First-principles data

- Cs2Rb2HFBr2 [P2/m]: DD-RSH-CAM calculated band gap 6.39 eV
- IrPtRu2Ni4Si4 [I4mm]: HSE06 calculated band gap 0.00 eV
- Ba2PI [R3m]: HSE06 calculated band gap 2.15 eV
- α-AuO2F6, pressurized to 3 GPa: B3LYP calculated band gap 2.50 eV
- NiO [R-3m], -2% uniaxial strain along [1-100]: r2SCANh (remark: doubtful: the step to a band edge, which was taken from another method's bands, may not hold here) calculated band gap 3.97 eV; vs expt.: unstrained NiO (R-3m): band gap 4.0 eV (powder, O K-edge x-ray emission and absorption)
- TaW2 [Fd-3m]: LDA calculated band gap 0.00 eV
- MnP-type PdSi, ε = -3.6% along [001], all other strain components zero: HSE06 calculated band gap 0.00 eV; vs expt.: unstrained PdSi (B31, Pnma): band gap 0 eV (a metal, no gap)
- Ga4Al2PSb5 [P3m1]: HSE06 calculated band gap 0.48 eV